Computed values

rVV10 gives K$_3$Nb$_2$AsSe$_{11}$ (space group Cc) a formation energy of -0.71 eV/atom.
HSE06 gives NdScO$_3$ (space group Pnma) an elastic constant C33 of 299 GPa, an elastic constant C44 of 90.9 GPa and an elastic constant C66 of 109 GPa.
PBEsol predicts that rock-salt YbSe (space group Fm-3m) has an isotropic shear modulus of 44.5 GPa, an isotropic Young's modulus of 107 GPa, an isotropic Poisson's ratio of 0.199, an elastic constant C11 of 160 GPa, an elastic constant C12 of 8.7 GPa and an elastic constant C13 of 8.7 GPa.
As measured, Ti2AlC (P63/mmc) has a shear modulus of 119 GPa (MAX phase, hexagonal), a Young's modulus of 277 GPa (MAX phase) and a Poisson's ratio of 0.19. revTPSS predicts that Ti$_2$AlC MAX phase (space group P6$_3$/mmc) has an isotropic shear modulus of 122 GPa, an isotropic Young's modulus of 286 GPa, an isotropic Poisson's ratio of 0.174, an elastic constant C11 of 320 GPa, an elastic constant C12 of 65.0 GPa and an elastic constant C13 of 65.1 GPa.
r2SCAN predicts that scheelite LiYF$_4$ (remark: the highest of several in any direction) has a LO phonon at Γ of 597 cm⁻¹.
In the lab, CrN (Fm-3m) shows an ordered moment of 2.4 μB (for Cr, in the orthorhombic phase below the Néel point, by neutron diffraction). optB88-vdW predicts that cubic CrN has a spin moment of Cr of 2.06 μB.
As measured, CeTe3 (Ama2) has a volume of 31.13 Å³/atom (diffraction). SCAN predicts that CeTe$_3$ (space group Cmcm) has a volume of 31.7 Å³/atom.
HSE06 gives kagome-staircase Ni$_3$V$_2$O$_8$ an elastic constant C33 of 238 GPa, an elastic constant C44 of 66.2 GPa and an elastic constant C66 of 67.8 GPa.
Measurements on Cu4O3 (I41/amd) find an ordered moment of 0.46 μB (for Cu, on Cu²⁺, the only magnetic site, by neutron diffraction, on a natural single crystal). rev-vdW-DF2 predicts that paramelaconite (Cu$_4$O$_3$) has a spin moment of Cu of 0.39 μB.
As measured, ZnSe (F-43m) has a band gap of 2.67 eV (zincblende). PBE0 predicts that zincblende ZnSe (structure relaxed at the r²SCAN level) has a theoretical band gap of 3.04 eV.
r2SCANh predicts that BaNd2CuO5 (space group P4/mbm) (remark: 4f moments left out) has a spin moment of Cu of 0.66 μB.
Measurements on Sb2O5 (C2/c) find a = 12.65, b = 4.78, c = 5.42 Å (powder, X-ray diffraction, on the paper's own axes). B3LYP gives Sb$_2$O$_5$ (space group C2/c) a lattice constant a of 12.824 Å, a lattice constant b of 4.859 Å, a lattice constant c of 5.484 Å and a cell angle β of 103.45 degrees.